DFT results

When ZrAuIn [No. 215] is calculated with PET-OMAD-S (machine-learned potential), the mean atomic volume is 23.0 Å³/atom.
We ran HSE06 on Ca₃MgO₁₂ [No. 5] and found that its computed band gap is 4.74 eV.
We ran r2SCAN on calcium-ferrite-type CaV₂O₄ and found that its unit cell dimension a is 9.289 Å, its b-axis lattice constant is 2.958 Å, its unit-cell edge length c is 10.72 Å, its theoretical density is 4.642 g/cm3 and its nearest-neighbor distance averaged over all atoms is 2.056 Å. When it is measured, a = 9.206, b = 10.674, c = 3.009 Å (orthorhombic CaFe2O4 type, 300 K, Pnam setting, powder XRD, on the paper's own axes).
We ran r²SCAN+rVV10 on Ca2Ni4AgSn3 [P-4m2] and found that its mean atomic volume is 19.1 Å³/atom.
We ran WC on Ti3Au5 [P4/mmm] and found that its density of states within about 0.2 eV of the Fermi energy is 0.865 states/eV per atom, its spin polarization ratio near the Fermi energy is 12.64 % and its maximum spin magnetic moment on a single atom is 0.306 μ_B.
When Hf₂CrIr [No. 123] is calculated with LDA, the magnetic moment is 0.20 Bohr magnetons per atom.
We ran r2SCAN on BaRhPb₃ [No. 107] and found that its density of states within about 0.2 eV of the Fermi energy is 0.458 states/eV per atom, its polycrystalline shear modulus in the Voigt-Reuss-Hill approximation is 22.26 GPa, its polycrystalline Young's modulus (Hill) is 59.01 GPa, its elastic stiffness coefficient c11 is 94.24 GPa, its elastic stiffness coefficient c12 is 31.92 GPa and its elastic stiffness coefficient c13 is 42.54 GPa.
We ran HSE06 on YNi2Ge2 [P4/nmm] and found that its computed band gap is 0.00 eV.
We ran PET-OMat-S (machine-learned potential) on HfV₂Te₄ [No. 12] (remark: not the ground state) and found that its formation energy is -0.47 eV atom⁻¹.
We ran r2SCAN on Mg3PbSe2Te2 [Fmm2] and found that its formation energy is -1.01 eV atom⁻¹.
We ran LDA on FeCo₂Ni₉ [No. 123] and found that its formation energy is -0.01 eV atom⁻¹.
When Mg₂BeS₂Te [No. 36] is calculated with PBEsol, the formation energy is -1.05 eV atom⁻¹.